Simulation summary

compound  space group  system  theory  remark  result  measured
NaLaMo2O8  I-4  at 4 GPa  GGA-PBEsol  -  length of lattice vector a 5.243 angstrom; c-axis length 11.26 angstrom; density ρ 5.168 g/cm^3; nearest-neighbor distance averaged over all atoms 1.886 angstrom; ⟨d⟩ from the Na site to its 8 NNs 2.463 angstrom  NaLaMo2O8 (scheelite, I41/a) at ambient pressure: density = 4.79 g/cm³ (single crystal)
SbTe  #194  atoms initially in the NiAs-type arrangement  LDA (VWN)  doubtful: it includes the strain energy of another functional's geometry  energy difference ΔE with respect to the P-3m1 phase 168.7 meV/atom  -
LiFeS2  C2/m  +1.5% biaxial strain in the (001) plane  PET-OMat-S (machine-learned potential)  -  strain-induced change in total energy 4.102 meV/atom; average of the two in-plane principal stresses (tension taken as positive) 2.953 GPa  -
Hf2TiN3  #164  ε_biax = +4.5% in the (0001) plane, all other strains zero  GGA-PBE  -  electronic DOS in a window of about ±0.2 eV centered on the Fermi energy 0.392 states/eV per atom; strain-induced change in total energy 75.43 meV/atom; average of the two in-plane principal stresses (tension taken as positive) 22.41 GPa  -
Cd4ZnS3Se2  #160  -  mBJ  -  directionally averaged hole effective mass (harmonic mean) 0.584 m_0  -
WMo3S4Se4  #6  ε_biax = +2% in the (001) plane, all other strains zero  GFN1-xTB (tight binding)  doubtful: it relaxed to a cell whose proportions differ from the given one's by over 8%  CBM effective mass 0.83 m_0  -
Li2TaNbO6  #146  uniaxial [0001] strain of +3.6%, laterally clamped  MACE-MPA-0 (machine-learned potential)  -  strain-induced change in total energy 9.423 meV/atom; uniaxial stress (tension positive) 7.645 GPa  -
murdochite-type Ni6MnO8  Fm-3m  -  r²SCAN  not the ground state  mean atomic volume 10 A^3/atom  volume = 9.60 Å³/atom (diffraction)
CrTaSe4  -  two-dimensional crystal, -0.8% uniaxial strain along the shortest lattice vector  optB88-vdW  -  electron work function 5.4 eV  -
WTiO4  #65  -  GGA-PBEsol  -  length of lattice vector a 6.631 angstrom; length of lattice vector b 6.859 angstrom; c-axis length 2.840 angstrom; density ρ 7.602 g/cm^3; nearest-neighbor distance averaged over all atoms 1.971 angstrom  -
ScSbSeTe2  #11  -  PBE+D3(BJ)  -  density ρ 5.816 g/cm^3; nearest-neighbor distance averaged over all atoms 2.769 angstrom; length of lattice vector a 7.298 angstrom; length of lattice vector b 4.021 angstrom; c-axis length 10.11 angstrom; lattice parameter β (conventional cell) 105.3 °  -
Ge2C  #156  6 GPa  WC  -  electronic DOS in a window of about ±0.4 eV centered on the Fermi energy 0.143 states/eV per atom  -
ZrPtS4  #10  -  PBE+D3(BJ)  -  mean atomic volume 20 A^3/atom  -
Mg2NF  #164  -  PET-MAD-S 1.6 (machine-learned potential)  -  mean atomic volume 12 A^3/atom  Mg2NF (I41/amd): volume = 11.00 Å³/atom (diffraction)
InGa2AlP4  Pm  -1% uniaxial strain along [001]  GGA-PBE  -  length of lattice vector a 6.525 angstrom; length of lattice vector b 3.972 angstrom; c-axis length 6.801 angstrom; density ρ 3.817 g/cm^3; nearest-neighbor distance averaged over all atoms 2.396 angstrom; shortest Ga–X distance (X in the first shell) 2.343 angstrom  -
SnGeO4  #14  +0.5% isotropic strain within the (001) plane  GGA-PBE  -  length of lattice vector a 5.569 angstrom; length of lattice vector b 4.717 angstrom; c-axis length 5.546 angstrom; density ρ 6.310 g/cm^3; nearest-neighbor distance averaged over all atoms 1.937 angstrom; shortest Ge–X distance (X in the first shell) 1.892 angstrom  -